First-principles data

When MnGe₂SeTe₂ [Immm] is calculated with DFT-PBEsol (remark: not the ground state), the largest on-site spin moment is 4.174 Bohr magnetons. When IrAuF₆ [R3̄] is calculated with DFT (LDA), the largest on-site spin moment is 0.381 Bohr magnetons. We ran HISS on Fe₃As₂O₈ [P1̄] ((001) plane strained biaxially by -2%) and found that its largest on-site spin moment is 3.548 Bohr magnetons. We ran PBEsol+U+D3(BJ) on Li3CuBr6 [R3] and found that its largest on-site spin moment is 0.540 Bohr magnetons. When Mn3Si2Te6 [P-31c] (at 3 GPa) is calculated with DFT-HSE06 (remark: not the ground state), the largest on-site spin moment is 4.319 Bohr magnetons. Measurements on Mn3Si2Te6 (P-31c) at ambient pressure find an ordered moment of 4.2 μB (single crystal, for Mn, 4 K, single-crystal neutron diffraction). When Mn₃Co₄Pt [P4̄m2] is calculated with DFT-PBEsol (remark: doubtful: a reported test of magnetic order or of stability may not show what is said of it), the largest on-site spin moment is 2.860 Bohr magnetons. We ran B3LYP on RbMgCrCl₆ [P312] (AFM stacking of FM (101̄1) layers) and found that its largest on-site spin moment is 2.914 Bohr magnetons. When ReCo₃ [P6₃/mmc] is calculated with LDA+SOC, the largest on-site spin moment is 0.000 Bohr magnetons. When CaFeTeO6 [P312] (spins parallel) is calculated with DFT-HSE06, the largest on-site spin moment is 1.964 Bohr magnetons. We ran MGGAC on Sc₃TiO [Pm3̄m] (remark: not the ground state; doubtful: differences from other cells or methods may come from unequal k-meshes, smearings or other settings) and found that its largest on-site spin moment is 1.378 Bohr magnetons. When Sr₃MgFe₂O₉ [P3̄m1] ((0001) plane strained biaxially by -1.5%) is calculated with DFT-r2SCAN, the largest on-site spin moment is 2.447 Bohr magnetons, the ΔE vs. the undeformed cell is 5.788 meV per atom and the direction-averaged in-plane stress σip (positive for tension) is -5.271 GPa. We ran rVV10+U on NiMoO4 [Cmcm] (spins 90° spiral) and found that its largest on-site spin moment is 1.819 Bohr magnetons and its ΔE with respect to the FM-start solution is -1.786 meV per Ni atom. In experiments on NiMoO4 (C2/m), the ordered moment is 1.45 μB (for Ni, 1.5 K, neutron powder diffraction). When GdSH [P4/nmm] (at 2 GPa) is calculated with DFT-HSE06, the largest on-site spin moment is 6.863 Bohr magnetons. When C16H24I4CuN2 [C2] is calculated with optB86b-vdW+U, the largest on-site spin moment is 0.306 Bohr magnetons. When Eu₂H₃Cl [P3̄m1] ((0001) in-plane biaxial strain of +2.4%, no out-of-plane cell relaxation) is calculated with DFT-HSE06, the largest on-site spin moment is 6.719 Bohr magnetons and the direction-averaged in-plane stress σip (positive for tension) is 2.522 GPa. When Na₂CaMnP₂O₈ [P3̄m1] is calculated with DFT-PBEsol, the largest on-site spin moment is 4.469 Bohr magnetons. We ran PBEsol+SOC on CrMn₂Cl₆ [C2/m] and found that its largest on-site spin moment is 4.437 Bohr magnetons and its magnitude of the largest atomic orbital magnetic moment is 0.012 Bohr magnetons. We ran DFT-r2SCAN on C₆H₁₈Cr₂N₁₂ [R3̄] (at p = 1 GPa) and found that its largest on-site spin moment is 2.691 Bohr magnetons. When YFe₂O₆ [P3̄1m] is calculated with DFT (LDA), the largest on-site spin moment is 1.881 Bohr magnetons. We ran DFT-HSE06 on CdVF6 [Fm-3m] (spins ferromagnetic) and found that its largest on-site spin moment is 0.987 Bohr magnetons. We ran rev-vdW-DF2+U on CrBrI₂ [Cmcm] (remark: not the ground state) and found that its largest on-site spin moment is 3.261 Bohr magnetons. We ran DFT-PBEsol on Ba₂MnAl₂O₆ [R3̄m] and found that its largest on-site spin moment is 4.319 Bohr magnetons. We ran DFT-r2SCAN on Mn4FeRu3Ni4Ga4 [P-43m] (+1.5% uniaxial strain along [111]) and found that its largest on-site spin moment is 3.452 Bohr magnetons and its applied uniaxial stress (σ > 0 for tension) is 4.341 GPa. We ran SCAN0 on SrCuCrS₃ [Cmcm] (UUD spin structure) and found that its largest on-site spin moment is 3.044 Bohr magnetons.